First-principles data

formula  symmetry  case  functional  mean atomic volume [Å³ per atom]  experimental value
cubic niobium(IV) carbide  -  -  r2SCAN  11.3  volume = 11.16 Å³/atom (diffraction)
MgZnAl4O8  F-43m, #216  -  PBEsol  9.5  -
InGaN2  P3m1  -2% biaxial strain in the (0001) plane  GFN1-xTB (tight binding)  14.6  -
ScMgGe  P6_3/mmc, #194  -  SevenNet-l3i5 (machine-learned potential)  19.6  -
AgCu2Ge  Fm-3m  -  MS2  13.9  -
Re3Ga  Pm-3n, #223  -  PET-OMAD-S (machine-learned potential)  14.4  -
half-Heusler ScPdSb  F-43m, #216  -  PBEsol  20.8  -
Al2PAs  P-4m2, #115  -1% (001) biaxial strain  PBEsol  21.4  -
Si2GeSn  P-4m2, #115  -1% (001) biaxial strain  GFN1-xTB (tight binding)  24.7  -
Mg4SnSi  P4/mmm, #123  -  PET-OMAD-S (machine-learned potential)  23.2  -
CaZn2P2  P-3m1, #164  -  r2SCAN  19.0  volume = 19.31 Å³/atom (diffraction)
rock-salt ScS  Fm-3m  +0.75% uniaxial strain along [110]  r2SCAN  17.7  unstrained ScS (Fm-3m): volume = 17.23 Å³/atom (diffraction)
BAlP2  P-4m2, #115  -  PBEsol  15.7  -
2H-LiNbS2  -  under 12 GPa pressure  LDA  13.5  LiNbS2 (P63/mmc) at ambient pressure: volume = 15.49 Å³/atom (diffraction)
defect chalcopyrite CdAl2Se4  I-4  -  PBEsol  25.3  volume = 25.20 Å³/atom (diffraction)
tin triphosphide  R-3m, #166  -  r2SCAN  21.3  volume = 20.65 Å³/atom (diffraction)
rock-salt calcium sulphide  -  uniaxial [001] strain of +1%  MACE-MPA-0+D3(BJ) (machine-learned potential)  22.7  unstrained CaS (Fm-3m): volume = 23.03 Å³/atom (diffraction)
TaTi2C3  P-3m1, #164  -  PBE  10.6  -
TaSiC2  P-4m2, #115  -  PBEsol  12.2  -
L21 TiNi2Sn  -  under 4 GPa pressure  PET-OMAD-S (machine-learned potential)  13.4  TiNi2Sn (Fm-3m) at ambient pressure: volume = 14.11 Å³/atom (diffraction)
AlZrCN  R3m  -  MACE-MPA-0 (machine-learned potential)  11.1  -
hexagonal diamond silicon  P6_3/mmc, #194  -  PBE  20.5  Si (Fd-3m): volume = 20.02 Å³/atom (300 K, diffraction)
LaAl2Ge2  P-3m1, #164  uniaxial [0001] strain of -2%  MACE-MPA-0 (machine-learned potential)  22.6  unstrained LaAl2Ge2 (P-3m1): volume = 22.43 Å³/atom (diffraction)
body-centered cubic sodium  -  -  PBEsol  36.3  volume = 37.71 Å³/atom (5 K, diffraction)